Calculated properties

PET-OMat-S (machine-learned potential) run on Rh3Ti5 (Im-3m) finished: volume = 15.2 Å³/atom
MACE-MPA-0 (machine-learned potential) run on chalcopyrite zinc germanium arsenide, +0.8% uniaxial strain along [100] finished: volume = 23.5 Å³/atom; vs experiment: unstrained ZnGeAs2 (I-42d): volume = 22.40 Å³/atom (diffraction)
DFT-PBEsol run on HgCd2Te3 (Imm2) finished: volume = 34.3 Å³/atom
vdW-DF3-opt2 run on rock-salt CdTe (Fm-3m) finished: volume = 27.7 Å³/atom; vs experiment: CdTe (F-43m): volume = 34.01 Å³/atom (diffraction)
PET-OMAD-S (machine-learned potential) run on BCdLiN2 (I-4m2) finished: volume = 14.6 Å³/atom
HSE06+D3 run on silicon tetrafluoride (C2/c) finished: volume = 15.1 Å³/atom; vs experiment: SiF4 (I-43m): volume = 15.83 Å³/atom (diffraction)
DFT (r2SCAN) run on AlGaN4Sc2 (Pm), at 10 GPa finished: volume = 11.5 Å³/atom
SevenNet-0+D3(BJ) (machine-learned potential) run on HfSn4S4Se6 (P3m1), +2% biaxial strain in the (0001) plane finished: volume = 24.0 Å³/atom
r²SCAN+D4 run on C3H6S (P2_1/c) finished: volume = 10.1 Å³/atom
DFT (r2SCAN) run on Ca5Ga2P4 (Cmce) finished: volume = 27.2 Å³/atom
r²SCAN+rVV10 run on CrMoNi2Ti4 (P4/mmm) finished: volume = 13.9 Å³/atom
DFT (r2SCAN) run on silicon carbide (P-3m1) finished: volume = 10.6 Å³/atom; vs experiment: SiC (R3m): volume = 10.33 Å³/atom (diffraction)
DFT (r2SCAN) run on CdCu2HfSe4 (I-42m), -1% uniaxial strain along [001] finished: volume = 24.3 Å³/atom
r²SCAN+rVV10 run on C4H6N6Se3 (C2/c) finished: volume = 12.3 Å³/atom
PET-OMAD-S (machine-learned potential) run on SSc4Se5 (C2/m), +1.6% uniaxial strain along [100] finished: volume = 22.9 Å³/atom
WC run on InAl3P4 (Amm2), +1% biaxial strain in the (100) plane finished: volume = 22.2 Å³/atom
optPBE-vdW run on Ag2P4Sr3Zn2 (P-3m1) finished: volume = 22.9 Å³/atom
rev-vdW-DF2 run on Ge5Te6 (R-3m), +2% biaxial strain in the (0001) plane finished: volume = 27.5 Å³/atom
DFT (r2SCAN) run on BaCaAg2As2 (P-3m1), +1.5% uniaxial strain along [11-20] finished: volume = 25.0 Å³/atom
PBEsol+D3(BJ) run on CdHgSSe (P3m1), -0.8% biaxial strain in the (0001) plane finished: volume = 26.3 Å³/atom
vdW-DF2 run on MnNiF6 (R-3) finished: volume = 12.0 Å³/atom
DFT (r2SCAN) run on Si3Sn2 (Imma) finished: volume = 25.5 Å³/atom
DFT-PBEsol run on AgI3 (R-3m) finished: volume = 37.6 Å³/atom
PET-MAD-S 1.6 (machine-learned potential) run on hafnium(IV) nitride (C2/m) finished: volume = 13.0 Å³/atom; vs experiment: Hf3N4 (I-43d): volume = 10.75 Å³/atom (diffraction)
PET-OMat-S (machine-learned potential) run on Cu3Ga2Ni3 (Pmmm) finished: volume = 11.9 Å³/atom
hybrid DFT (HSE06) run on Hg4Mg3Se2Te5 (R3m), at 2 GPa finished: volume = 31.1 Å³/atom
rVV10 run on C6H6In2F2O4 (P-1) finished: volume = 10.9 Å³/atom
DFT (r2SCAN) run on Mn5Ru (Amm2) finished: volume = 11.0 Å³/atom
PET-OMat-S (machine-learned potential) run on Al3FeMn2 (P4/mmm), +1% biaxial strain in the (001) plane finished: volume = 12.5 Å³/atom
r²SCAN+D3(BJ) run on Hf2S5SnTe (P3m1) finished: volume = 23.4 Å³/atom
MACE-MPA-0+D3(BJ) (machine-learned potential) run on carbonyl sulfide (R3m), at 8 GPa finished: volume = 16.2 Å³/atom
DFT-PBEsol run on InLuSe2 (R3m) finished: volume = 26.3 Å³/atom